DFT results

Crystal, Space group, observed, Theory, Cell volume per atom [Å3/atom]
Mo6Os2Rb2O27, #147, -, r2SCAN+U, 18.6
VICl2, #2, -, r2SCAN+U, 30.1
AgPd4Ba, #65, -, r²SCAN, 19.9
BaMnB2O6, #148, -, r2SCAN+rVV10, 11.6
ordered Mg0.5Zn0.5Ni2P, #6, -, r²SCAN, 12.7
WAc2LuO6, #14, -, r2SCAN+U, 14.7
ZnPr, #63, ZnPr (Pm-3m): volume = 25.16 Å³/atom (diffraction), PBE, 26.0
ReMn2NiO6, #146, -, r2SCAN+U, 11.0
ordered Rb0.5Na0.5GaH2, #11, -, r²SCAN, 18.8
NeSrTa2O6, #38, -, HSE06, 13.0
NaCs2As7, #4, "NaCs2As7 (P21/c): volume = 32.60 Å³/atom (200 K, diffraction)", r2SCAN+rVV10, 32.5
PdBa2O2Br2, #139, -, PBE, 23.8
Ra2TiO6Te, #160, -, r²SCAN, 16.0
MnAs2O5, #1, -, r2SCAN+U, 15.4
Zn2Cs3F7, #139, -, r2SCAN+rVV10, 16.8
SnBr2, #62, -, r2SCAN+rVV10, 31.2
SbCH3Cl2, #11, -, r2SCAN+D4, 17.7
Ir6Mn6Ta, #139, -, r²SCAN, 14.1
SmRbTe2, #166, -, PBE, 39.3
WTiP, #189, -, PBE, 14.5
CdHg4Pb2F10, #123, -, r²SCAN, 16.8
theta-Al2Cu, -, volume = 14.96 Å³/atom (diffraction), PBE, 14.9
CoCsF4, #63, CoCsF4 (I-4c2): volume = 16.57 Å³/atom (diffraction), r2SCAN+U, 20.1
RuRbO3, #227, -, r²SCAN, 14.2